| Formula | Symmetry | System | measured | Method | Remark | Result |
|---|---|---|---|---|---|---|
| TaAu | P4/nmm | 2 + 2 superlattice | - | MACE-MPA-0 (machine-learned potential) | - | enthalpy of formation -0.08 eV per atom |
| Ga2 S3 Te1 Tl2 | P3m1 | - | - | rVV10 | without LO-TO splitting | highest-frequency Γ mode without LO–TO splitting 251 cm-1 |
| Cd2HgZnTe4 | P3m1 | - | - | r2SCAN meta-GGA | without LO-TO splitting | highest-frequency Γ mode without LO–TO splitting 177 cm-1 |
| Co1 N1 Zn3 | P4/mmm | - | - | SevenNet-0 (machine-learned potential) | - | elastic stiffness coefficient c44 15.83 GPa; νH 0.419; speed of sound (longitudinal, polycrystalline) 4.535 km/s; aggregate shear-wave velocity VS 1.695 km/s; elastic-constant Debye temperature TD 247.8 K |
| HfNb2Ni6Ga3 | Immm | - | - | r2SCAN meta-GGA | doubtful: the cell and its end members may not have kept one structure | E_mix (ref. NbNi2Ga and HfNi2Ga, both Fm-3m) -5.459 meV per atom |
| Ru1 Si2 Zr2 | Immm | - | - | r2SCAN meta-GGA | - | enthalpy of formation -0.96 eV per atom |
| ZrTaAg | P4/nmm | - | - | SG4 | - | N(E) within ~0.2 eV of EF 0.885 states/eV per atom |
| ordered Hg0.8Zn0.2Se | R3m | - | - | PET-OMat-S (machine-learned potential) | - | bulk elastic modulus 43 GPa |
| FeCoNi3 | Cm | - | - | r²SCAN+rVV10 | - | N(E) within ~0.4 eV of EF 0.908 states/eV per atom; degree of spin polarisation around EF -69.46 %; largest local magnetic moment (spin contribution) 2.855 μB |
| AgBSe2 | Cc | at 2 GPa | - | r2SCAN meta-GGA | - | longest center-to-vertex distance in the Ag coordination polyhedron 2.739 Å; volume strain εV -9.163 % |
| Pt3 S8 Ti1 | P-3m1 | - | - | rVV10 | - | volume per atom 19.5 Å³/atom |
| Al2 N1 P1 | R3m | (0001) biaxial strain, ε = -3.6% | - | DFT-LDA | - | E(ε) − E(0) 25.53 meV per atom; average in-plane stress (σxx + σyy)/2 (tensile > 0) -6.781 GPa |
| Au3 Se1 Ta1 Te3 | R3m | - | - | HSE06 hybrid DFT | - | enthalpy of formation -0.35 eV per atom |
| Mg3 Zr2 | R-3m | (0001) biaxial strain, ε = +2% | - | LDA (VWN) | - | N(E) within ~0.2 eV of EF 0.731 states/eV per atom |
| Al1 Pd2 | I4/mmm | - | - | DFT-LDA | - | calculated band gap 0.00 eV |
| ordered Al0.5Ga0.5F3 | R-3 | - | - | r2SCAN meta-GGA | - | crystal density 3.941 g cm⁻³; mean NN distance 1.816 Å; a-axis lattice constant 4.903 Å; lattice constant c 12.79 Å; mean distance d_avg of the 6 nearest atoms from the Al site 1.806 Å |
| Mg3 Se4 Te2 Zn3 | P3m1 | - | - | PBEsol+SOC | - | calculated direct band gap 0.657 eV |
| ordered Sc0.5In0.5N | R-3m | (0001) biaxial strain, ε = +0.8% | - | PET-OMAD-S (machine-learned potential) | - | volume per atom 12.0 Å³/atom |
| Mg5 Pd1 Sn1 | P4/mmm | - | - | PET-OMat-S (machine-learned potential) | - | bulk elastic modulus 52 GPa |
| Ag1 Pd1 | Pmmn | - | - | PET-OMat-S (machine-learned potential) | - | volume per atom 16.5 Å³/atom |
| ordered SnS0.75Te0.25 | C2/m | - | - | HSE06 hybrid DFT | - | calculated band gap 0.00 eV |
| La1 Mg1 Ni2 P2 | P-3m1 | (11-20) biaxial strain, ε = -1% | - | r2SCAN meta-GGA | without LO-TO splitting | highest-frequency Γ mode without LO–TO splitting 328 cm-1 |
| Cs2 F4 Ta1 | Fmmm | - | - | DFT (PBEsol) | doubtful: it relaxed to a cell whose proportions differ from the given one's by over 8% | N(E) within ~0.4 eV of EF 0.757 states/eV per atom; highest phonon frequency at q = 0 for the cell used in the calculation 429.9 cm-1 |
| Ag1 Cu1 In4 | P4/mmm | cell parameters taken from AuAgIn4 | - | HSE06 hybrid DFT | - | calculated band gap 0.00 eV |
| Cu6 Ta1 Te8 V1 | P-4m2 | - | - | DFT (PBEsol) | doubtful | average high-frequency dielectric constant 11.24; average lattice thermal conductivity at 300 K 4.673 W/mK; κL perpendicular to c at 300 K 4.663 W/mK; c-axis κ_lat at 300 K 4.692 W/mK; directionally averaged lattice thermal conductivity at 300 K without isotope scattering 4.736 W/mK; long-wavelength index of refraction (isotropic average) 3.353 |
| Al1 Ca2 In3 O8 | Pm | - | - | r²SCAN+D4 | - | average high-frequency dielectric constant 3.658; long-wavelength index of refraction (isotropic average) 1.913 |
| Co1 Ti3 | Immm | - | Co1 Ti3 (phase not stated): band gap = 0 eV (a metal, no gap) | HSE06 hybrid DFT | - | calculated band gap 0.00 eV |
| SrW2O6 | C2/m | - | - | HISS+SOC | - | calculated direct band gap 3.127 eV; Hill-averaged shear modulus GH 54.97 GPa; Young's modulus (Voigt–Reuss–Hill average) 142.8 GPa; νH 0.299; speed of sound (longitudinal, polycrystalline) 5.104 km/s; aggregate shear-wave velocity VS 2.734 km/s |
| PbSi8C | R3m | - | - | r2SCAN meta-GGA | without LO-TO splitting | highest-frequency Γ mode without LO–TO splitting 731 cm-1 |
| half-Heusler TiPdGe | - | ε_biax = +1.5% in the (110) plane, all other strains zero | - | DFT-LDA | - | E(ε) − E(0) 7.457 meV per atom; average in-plane stress (σxx + σyy)/2 (tensile > 0) 5.149 GPa |
| clinosafflorite (CoAs2) | - | - | volume = 15.42 Å³/atom (diffraction) | r2SCAN meta-GGA | - | volume per atom 15.3 Å³/atom |
| Ba2LaAu | P4/mmm | - | - | HSE06 hybrid DFT | - | volume per atom 41.5 Å³/atom |